Computed values

compound & space group & case & method & remark & result & expt. \\
\hline
NaGdGe$_{28}$Se$_{6}$S$_{24}$ & P$\bar{1}$ & - & hybrid DFT (HSE06) & - & computed least direct gap 1.71 eV & - \\
Y$_{4}$O$_{5}$Se & P$\bar{3}$m1 & start: r²SCAN & GW (G₀W₀@r2SCAN) & - & computed band gap 4.1 eV & - \\
Li$_{2}$SrCaGa$_{2}$N$_{4}$ & P2$_{1}$/c & site: Sr & r2SCAN+U, at the ground state's structure & - & estimated depth of Ce³⁺'s 5d level below the conduction band 0.52 eV & - \\
Ba$_{5}$(BO$_{3}$)$_{3}$Br & C222$_{1}$ & - & r2SCAN+rVV10 & - & energy of formation -3.1 eV/atom & - \\
Ra5PS3 & Cm & - & r2SCAN+rVV10 & - & shear modulus 18 GPa; Young's modulus 44 GPa & - \\
ScCoGe & P$\bar{6}$2m & - & DFT (r2SCAN) & the magnetic order is undecided & largest atomic moment 1.51 μB; magnetisation 0.09 T; size of the spin polarisation at Fermi level 1 %; lead of parallel spins over the best other order -35 meV per magnetic atom & - \\
Y$_{2}$Ge$_{3}$S$_{3}$Br$_{3}$ & P$\bar{3}$1m & - & hybrid DFT (HSE06) & - & computed least direct gap 0.87 eV; computed band gap with spin-orbit coupling 0.79 eV & - \\
ReTc3O & P-3m1 & - & DFT (r2SCAN) & - & density 12.17 g/cm³; energy above competing phases 19 meV/atom; states at Fermi level 0.60 per eV per atom & - \\
W$_{3}$GaSi$_{5}$ (111) & C2 & - & DFT (r2SCAN) & - & surface energy 2.1 J/m2 & - \\
Ca2Be(SeO4)F4 & I-4m2 & ion: Mn2+ & r2SCAN+U, scaled to measurement & - & energy of Mn²⁺'s emission from r2SCAN+U 2.63 eV & - \\
Ba3ZnRuIrO9 & P-3m1 & - & hybrid DFT (HSE06) & - & computed least direct gap 1.33 eV & - \\
gallium(III) oxide (10$\bar{1}$4) & P6$_{3}$/mmc & - & DFT (r2SCAN) & - & surface energy 1.2 J/m2 & - \\
ScMo$_{3}$B$_{8}$ (011) & Fmmm & - & DFT (r2SCAN) & - & surface energy 2.2 J/m2 & - \\
tetragonal scheelite BVO & I4$_{1}$/a & substitutional Si on the vanadium site (Si$_{V}$) & r2SCAN, against HSE06's band edges & - & defect's donor level, below the conduction-band bottom 3.01 eV; dopant acceptor level above the valence-band top 0.35 eV; defect's deepest level, from the nearer band edge 0.35 eV & - \\
tetraarsenic tetrasulfide & C2/c & - & r2SCAN+rVV10 & - & volume 25 Å³/atom & volume = 25.08 Å³/atom (diffraction) \\
HfV$_{26}$ (211) & Im$\bar{3}$m & - & DFT (r2SCAN) & - & surface energy 2.6 J/m2 & - \\
CaAgSnSbO$_{6}$ & R$\bar{3}$ & - & hybrid DFT (HSE06) & - & computed band gap 2.5 eV & - \\
Os$_{3}$Ga$_{2}$As$_{5}$ & I$\bar{4}$3m & - & DFT (r2SCAN) & - & bulk modulus 176 GPa & - \\
LaBiO$_{2}$I$_{2}$ & P4mm & - & hybrid DFT (HSE06) & - & computed least direct gap 2.76 eV & - \\
Rb2Zr2S3 & R-3m & - & rev-vdW-DF2 & - & net moment 0.0 μB/atom & - \\
alpha-PbO2-type tin dioxide & - & ion: O, by: vacancy, directions: 1 & r2SCAN+rVV10 (on a learned potential's structures, which DFT didn't relax again where its forces were small, with any size correction from that potential's own relaxations) & - & migration barrier for O by vacancies along the easiest path 1.18 eV & - \\
Sr$_{3}$Cd$_{2}$As$_{2}$Se$_{2}$ & R$\bar{3}$m & - & hybrid DFT (HSE06) & - & computed band gap 1.6 eV & - \\
YCu$_{8}$ (0001) & R$\bar{3}$m & - & DFT (r2SCAN) & - & surface energy 1.3 J/m2 & - \\
BaGeSiO5 & P212121 & - & a search for surface states (r2SCAN) & - & computed semilocal surface band gap 4.42 eV & - \\